First-principles data

formula  space group  system  functional  remark  result  lab value
Li2TiMoO6  P4/mmm  -  AM05  doubtful  mean density of states in a window of roughly ±0.2 eV centred on E_F 0.068 states/eV per atom  -
Sn3STe2  I4/mmm  constrained to the Pb3STe2 lattice  DFT-PBEsol  -  average nearest-neighbour interatomic distance 3.019 angstrom; ⟨d_NN⟩ (Sn site, 6-fold coordination) 3.146 angstrom  -
RbTaF3  Pm-3m  -  DFT-PBE  doubtful: a missing or small moment may come from starting with too little spin, or none  atomic volume 17 Å^3/atom  -
NaO3Cl  P21/m  -  SevenNet-l3i5 (machine-learned potential)  doubtful: it relaxed to a cell whose proportions differ from the given one's by over 8%; without LO-TO splitting  maximum zone-center phonon frequency (no LO-TO splitting) 975 1/cm  NaO3Cl (P213): highest zone-centre phonon 984 cm⁻¹ (Raman)
ZrTiN2  P4/mmm  +3% uniaxial strain along [001]  DFT-PBE  -  mean transverse normal strain -0.511 %  -
Nb2O5  Pmmn  -  HSE06@PBE  -  calculated band gap 4.1 eV  Nb2O5 (phase not stated): band gap 3.4 eV (approximate)
TaSbO5  Cmcm  -  DFT-PBE  -  unit-cell parameter a 3.896 angstrom; b-axis lattice constant 13.14 angstrom; c 7.710 angstrom; density ρ 6.438 g/cm3; average nearest-neighbour interatomic distance 1.938 angstrom  -
coesite (silicon(IV) oxide)  -  (001)-plane biaxial strain: -4.5%  Vashishta (force field)  -  atomic volume 11 Å^3/atom  unstrained SiO2 (C2/c): volume 12.71 Å³/atom (diffraction)
NaZn2Ge2  I4/mmm  -2% uniaxial strain along [001]  MACE-MPA-0 (machine-learned potential)  -  strain energy 1.405 meV per atom; axial stress under uniaxial loading (tensile positive) -1.125 GPa  -
In5AlN4P2  Cm  +1.2% uniaxial strain along [100]  MACE-MPA-0+D3(BJ) (machine-learned potential)  -  strain energy 0.718 meV per atom; axial stress under uniaxial loading (tensile positive) 1.107 GPa  -
SrFI  P4/nmm  -  DFT-PBEsol  -  lowest Γ-point phonon frequency excluding acoustic modes (imaginary reported as negative) 58.53 1/cm; average high-frequency dielectric constant 3.673; mean long-wavelength refractive index 1.916; refractive index difference n_e − n_o -0.097  -
FeC2N2O2  C2/m  -  rev-vdW-DF2  -  formation energy -0.4 eV atom⁻¹  -
MoS2 (moly disulfide)  -  two-dimensional structure, ε_biax = -1.6% in plane  DFT-PBEsol  -  EA 4.0 eV  -
NaTi3Se6  P-3m1  -  PBE+D3(BJ)  -  density ρ 5.209 g/cm3; average nearest-neighbour interatomic distance 2.585 angstrom; unit-cell parameter a 3.536 angstrom; c 18.85 angstrom; ⟨d_NN⟩ (Na site, 6-fold coordination) 2.881 angstrom  -
WTe3O12  Pm  on the lattice of WMo3O12  rev-vdW-DF2  doubtful  mean density of states in a window of roughly ±0.4 eV centred on E_F 0.267 states/eV per atom  -
VHfTaC3  P-3m1  +0.8% uniaxial deformation along [0001]  rVV10  -  mean density of states in a window of roughly ±0.4 eV centred on E_F 0.352 states/eV per atom  -